Within LDA, CoAu2Cu in C2/m, #12 (biaxial ε_∥ = +2%, (100) plane) is found to have a density of states within about 0.2 eV of the Fermi level of 1.139 states/eV per atom, a mean Fermi velocity of 2.455 10⁵ m/s, a spin polarisation near the Fermi level of -74.29 % and a largest spin moment on one atom of 1.633 μB.

RbWAs2F in P4/mmm, #123 was studied in PET-MAD-S 1.6 (machine-learned potential), where its lowest optical phonon at the zone centre (negative if imaginary) equals 56.73 cm⁻¹.

Fe5Co4Ni in Cmmm, #65 (biaxial ε_∥ = +1.6%, (001) plane) was studied in PBEsol, where its longest distance from Fe to its first shell of neighbours equals 2.442 Å and its strain normal to the (001) plane equals -2.436 %.

HfSnSSe3 in P3m1 (+2% biaxial strain in the (0001) plane, other dimensions held) was studied in PBE+D3(BJ), where its electron effective mass equals 0.41 electron masses.

Li4Rh2CdPb in R3m, #160 was studied in MACE-MPA-0 (machine-learned potential), where its bulk modulus equals 61 GPa.

A two-dimensional crystal of VSSe was studied in PBE, where its largest spin moment on one atom equals 0.958 μB.

silver chromium disulfide in C2/m, #12 (biaxial ε_∥ = -1.2%, (001) plane) was studied in PBEsol, where its volume equals 17.8 Å³ per atom. Experimentally, unstrained AgCrS2 (R3m) has a volume of 18.11 Å³/atom (diffraction).

AlBAs2 in R3m, #160 (-1.5% axial strain in the [0001] direction) was studied in PET-OMAD-S (machine-learned potential), where its volume equals 18.0 Å³ per atom.

La2PbSnO6 in R-3, #148 was studied in r2SCAN+rVV10, where its electron effective mass equals 0.89 electron masses.

Within LDA, MgZn4S4Se in R3m (+1.5% uniaxial strain along [1-100], other dimensions held) is found to have an electron effective mass of 0.16 electron masses.

Within Stillinger-Weber (force field), Zn6Te5S in P31m, #157 is found to have a bulk modulus of 66 GPa.

Within Stillinger-Weber (force field), a two-dimensional crystal of molybdenum ditelluride (uniaxial ΔL/L_0 = -1.6% along the in-plane direction orthogonal to a shortest lattice vector) is found to have an energy relative to the unstrained cell of 2.402 meV/atom and a uniaxial stress, positive in tension of -1.304 N/m.

Within PW91, PbHg2SeTe2 in Imm2, #44 (same cell size and shape as PbCd2SeTe2) (remark: doubtful) is found to have a hole mass (harmonic mean over directions) of 0.290 m_e.

Within PBE, LuB6 in Pm-3m is found to have a Poisson's ratio (Hill average) of 0.348.

Within PBE, NiMn2Te4 in Fd-3m, #227 (remark: doubtful) is found to have a formation energy of -0.18 eV per atom.

Within LAK, PtGe3Se3Te in P4/mmm, #123 (remark: doubtful: it includes the strain energy of another functional's geometry) is found to have a formation energy of 0.07 eV per atom.

Within WC, CoAgAl2 in P4/mmm, #123 (moments aligned ferromagnetically) is found to have a magnetic moment of 0.13 μB per atom.

W2MoO9 in P-3m1, #164 (+1.5% axial strain in the [0001] direction) was studied in PBEsol, where its energy relative to the unstrained cell equals 1.667 meV/atom and its uniaxial stress, positive in tension equals 2.843 GPa.

Zr2Fe in I4/mcm, #140 was studied in LDA, where its volume equals 17.5 Å³ per atom. As measured, it has a volume of 19.01 Å³/atom (diffraction).

CV2 in P-3m1 (+2.25% biaxial strain in the (0001) plane) was studied in GFN1-xTB (tight binding) (remark: without LO-TO splitting), where its highest zone-center phonon equals 393 cm⁻¹.

Within Tersoff (force field), zinc-blende SiGe in F-43m (+0.8% biaxial strain in the (001) plane) is found to have an energy relative to the unstrained cell of 1.284 meV/atom and a mean in-plane stress, positive in tension of 1.199 GPa.

PbSiAs2 in R3m, #160 (biaxial ε_∥ = +0.75%, (0001) plane) was studied in PBE+D3(BJ), where its energy relative to the unstrained cell equals 0.690 meV/atom and its mean in-plane stress, positive in tension equals 0.519 GPa.

Fe3CoPtNi in P3m1, #156 (ε_biax = -2.25% in the (0001) plane, all other strains zero) was studied in PET-OMat-S (machine-learned potential), where its energy relative to the unstrained cell equals 16.97 meV/atom and its mean in-plane stress, positive in tension equals -10.32 GPa.

Within PBEsol, IrPtGeSi in P21/m, #11 (-3% axial strain in the [010] direction) is found to have a longest distance from Pt to its first shell of neighbours of 2.814 Å and a mean transverse strain of 0.975 %.